Computed values

When a 2D sheet of LaCeTe₆ (biaxially strained in plane by -0.5%) is calculated with PET-OMat-S (machine-learned potential), the energy relative to the unstrained structure is 0.703 meV per atom and the average in-plane stress σ2D (+ tensile, − compressive) is -0.936 N/m.
When Bi₃Li₂NaS₆ (space group C2/m) ((010) plane strained biaxially by +3%, remaining dimensions unchanged) is calculated with HSE06 hybrid DFT, the calculated minimum direct band gap is 2.171 eV.
We ran MACE-MPA-0 (machine-learned potential) on La2NiSnO6 (space group P21/c) (+1.5% biaxial strain in the (001) plane) and found that its energy relative to the unstrained structure is 3.776 meV per atom and its average in-plane stress (σxx + σyy)/2 (tensile > 0) is 3.002 GPa.
We ran DFT (PBE) on Zr₃Hf₂C₅ (space group R3̄m) (-1% equibiaxial strain in (101̄0)) and found that its lattice parameter a is 3.318 angstrom, its length of lattice vector c is 40.17 angstrom, its crystallographic density Dx is 9.056 g cm⁻³, its ⟨dNN⟩ is 2.323 angstrom, its d_min(Hf–first shell) is 2.313 angstrom and its d_max from Hf to its first coordination shell is 2.333 angstrom.
When Si is calculated with rev-vdW-DF2, the V/N is 20.3 A^3/atom. In the lab, it shows a volume of 20.02 Å³/atom (300 K, diffraction).
We ran GFN1-xTB (tight binding) on NbSSe (space group P6̄m2) (P6̄m2 configuration, 5% heteroatomic pairs) and found that its V/N is 16.9 A^3/atom.
We ran GFN1-xTB (tight binding) on B₄SbP₃ (space group P4̄3m) ((110) plane strained biaxially by +3%, remaining dimensions unchanged) and found that its harmonic mean of the directional hole effective masses is 0.184 m₀, its energy relative to the unstrained structure is 25.50 meV per atom and its average in-plane stress (σxx + σyy)/2 (tensile > 0) is 9.755 GPa.
When Sc2GaAlO6 (space group P-6m2) (-2.25% uniaxial strain along [1-100]) is calculated with rVV10, the calculated minimum direct band gap is 3.330 eV.
When Sr2HfSnO6 (space group I4/m) is calculated with DFT-LDA (remark: without LO-TO splitting), the highest-frequency Γ mode without LO–TO splitting is 817 cm-1.
We ran DFT (PBE) on Zn₃Mg₂Te₅ (space group R3m) and found that its V/N is 31.5 A^3/atom.
When chalcopyrite GaAgS₂ is calculated with HSE06@PBE, the calculated minimum direct band gap is 2.019 eV. Measurements on GaAgS2 (I-42d) find a band gap of 2.76 eV (298 K).
When Al₅P₄Sb (space group I4̄) is calculated with PET-OMat-S (machine-learned potential), the lowest Γ-point phonon frequency excluding acoustic modes (imaginary reported as negative) is 116.4 cm-1.
We ran GFN1-xTB (tight binding) on Ti₃ZrO₈ (space group P2) ([001] axis strained uniaxially by -1.6%) and found that its calculated minimum direct band gap is 1.917 eV.
We ran r2SCAN meta-GGA on WTi (space group P2₁/m) (+0.5% equibiaxial strain in (001)) (remark: without LO-TO splitting) and found that its highest-frequency Γ mode without LO–TO splitting is 267 cm-1.
We ran DFT (PBE) on a 2D sheet of FeNiPBr and found that its DOS within ~0.2 eV of EF is 0.624 states/eV per atom.
When TaAlBa₂O₆ (space group P4/mmm) (-2% equibiaxial strain in (100)) is calculated with PET-OMat-S (machine-learned potential), the energy relative to the unstrained structure is 10.24 meV per atom and the average in-plane stress (σxx + σyy)/2 (tensile > 0) is -6.522 GPa.
When L12 LuAl3 (space group Pm-3m) (+2% biaxial strain in the (001) plane) is calculated with DFT (PBEsol), the lowest Γ-point phonon frequency excluding acoustic modes (imaginary reported as negative) is 168.7 cm-1.
We ran rev-vdW-DF2 on ReTe₂ (space group R3m) and found that its V/N is 26.0 A^3/atom.
When a 2D sheet of In₄Te₂SeS is calculated with DFT-LDA (remark: doubtful), the electron affinity is 4.53 eV.
When LaBiFe2O6 (space group R3) (spins alternating (0001) planes) is calculated with r2SCAN meta-GGA, the V/N is 12.2 A^3/atom.
We ran DFT (PBE) on Pt₂Ge (space group P6₃/mmc) and found that its V/N is 16.0 A^3/atom.
We ran SevenNet-l3i5 (machine-learned potential) on Al4PAs3 (space group Pmm2) (-0.8% biaxial strain in the (001) plane) and found that its energy relative to the unstrained structure is 0.869 meV per atom and its average in-plane stress (σxx + σyy)/2 (tensile > 0) is -0.761 GPa.
When Al₃Ga₂YN₆ (space group Cm) is calculated with PET-OMat-S (machine-learned potential), the lowest Γ-point phonon frequency excluding acoustic modes (imaginary reported as negative) is 105.0 cm-1.
When Ba3Al2TiO8 (space group Cm) (+0.5% biaxial strain in the (001) plane) is calculated with WC, the calculated minimum direct band gap is 2.353 eV.